Simulation summary

According to DFT (LDA), MoSe3 in No. 62 (remark: doubtful: it relaxed to a cell whose proportions differ from the given one's by over 8%) has a density of states N(E) averaged over approximately E_F ± 0.4 eV of 0.274 states/eV per atom. At the rVV10 level, Al2GaLaPt in No. 107 shows a ΔH_f of -0.9 eV per atom. Experiment gives unstrained Pt3Zr (Pm-3m) a volume of 15.88 Å³/atom (diffraction). At the MACE-MPA-0 (machine-learned potential) level, Cu3Au-type Pt3Zr ((001) plane strained biaxially by +1.5%) shows a cell volume per atom of 17 Å3/atom. At the DFT (PBEsol) level, AgGa3Sr2 in No. 187 shows a bulk modulus B of 40 GPa. According to GFN1-xTB (tight binding), InGa3N4 in P-43m (-1% uniaxial strain along [110]) has a cell volume per atom of 14 Å3/atom. At the DSH level, C2H6Zn in No. 14 (under 0.5 GPa) shows a calculated direct gap E_g,dir of 7.376 eV. At the DFT (PBEsol) level, FeMnPt4Ti2 in No. 65 shows a density of states N(E) averaged over approximately E_F ± 0.4 eV of 0.727 states/eV per atom, a spin polarization ratio near the Fermi energy of -34.59 %, a Hill shear modulus of 111.3 GPa, a Young's modulus (Voigt–Reuss–Hill average) of 286.1 GPa, a maximum zone-centre vibrational frequency of the computational cell of 270.7 cm-1 and a maximum atom-resolved spin moment of 3.192 μB. According to PET-OMat-S (machine-learned potential), AlGa3Sb4 in No. 6 has a maximum zone-centre vibrational frequency of the computational cell of 300.8 cm-1. At the MACE-MPA-0 (machine-learned potential) level, BeHg2Zn2Se5 in I-4m2 shows a cell volume per atom of 25 Å3/atom. At the DFT (r2SCAN) level, B3Cr in No. 166 (at the lattice parameters of ReB3) (remark: without LO-TO splitting) shows a highest Γ-point phonon frequency of 923 cm-1. According to SevenNet-l3i5 (machine-learned potential), Ag4CaPd in No. 216 ((111) plane strained biaxially by +0.5%) has a cell volume per atom of 20 Å3/atom. According to PET-MAD-S 1.6 (machine-learned potential), Al2BaS4 in No. 97 has a min. optical phonon freq. at Γ (imag. as negative) of 58.41 cm-1, an average lattice thermal conductivity at 300 K of 3.774 W/(m·K), a lattice thermal conductivity perpendicular to the c axis at 300 K of 1.805 W/(m·K), a lattice thermal conductivity in the c direction at 300 K of 7.713 W/(m·K) and a mean κ_lat of the monoisotopic crystal at T = 300 K of 3.800 W/(m·K). According to AM05, Heusler AlNi2V has a cell volume per atom of 12 Å3/atom. At the PET-OMat-S (machine-learned potential) level, C3Si3Sn2 in No. 6 (at the lattice parameters of Ge2Si3C3) (remark: without LO-TO splitting) shows a highest Γ-point phonon frequency of 984 cm-1. According to PBEsol+D3(BJ)+SOC, Al2GaInP2Sb2 in No. 3 (remark: doubtful: the gap is so narrow that the bands may be inverted) has a hole eff. mass (directional harmonic avg.) of 0.191 mₑ. At the DFT (r2SCAN) level, InY2Zn in No. 123 shows a density of states N(E) averaged over approximately E_F ± 0.2 eV of 0.634 states/eV per atom and a Fermi-surface average of v_F of 3.740 10⁵ m/s. According to DFT (PBEsol), NiAgTe in P4/nmm (on the lattice of NiCuTe) has a density of states N(E) averaged over approximately E_F ± 0.2 eV of 0.407 states/eV per atom, a free-carrier plasma energy averaged over all directions of 5.054 eV, a bare in-plane plasma frequency ω_p,ab of 5.289 eV, an ω_p ∥ c of 4.548 eV, a direction-averaged resistivity scaling figure of merit (ρ_0λ) of 12.03 10⁻¹⁶ Ω m² and an in-plane ρ_0 × λ (⊥ c) of 11.05 10⁻¹⁶ Ω m². According to G0W0+BSE, BaFNaSe in No. 129 (at the lattice parameters of NaBaTeF) has a BSE refractive index at 589 nm of 2.020. According to DFT (PBEsol), AlGa3N2Sb2 in No. 160 (remark: doubtful) has a density of states N(E) averaged over approximately E_F ± 0.2 eV of 0.332 states/eV per atom. At the DFT (PBEsol) level, Cd5HgS4Se2 in P-3m1 shows a cell volume per atom of 21 Å3/atom. At the SevenNet-0+D3(BJ) (machine-learned potential) level, ClCs3F2 in No. 164 shows a Hill shear modulus of 9.70 GPa, a Young's modulus (Voigt–Reuss–Hill average) of 24.85 GPa, an elastic modulus C11 of 31.92 GPa, an elastic modulus C12 of 12.93 GPa, an elastic modulus C13 of 13.04 GPa and an elastic modulus C33 of 28.38 GPa. At the DFT (r2SCAN) level, Mn6SSe2Te3 in No. 6 (remark: not the ground state; without LO-TO splitting) shows a highest Γ-point phonon frequency of 275 cm-1. At the DFT (r2SCAN) level, Al4AuGa2La in No. 123 shows a lattice parameter a of 4.364 Å, a lattice parameter c of 8.144 Å, a mass per unit volume of 6.246 g/cm3 and a mean NN distance of 2.654 Å. At the PET-MAD-S 1.6 (machine-learned potential) level, GaRhSc in No. 187 (remark: without LO-TO splitting) shows a highest Γ-point phonon frequency of 235 cm-1.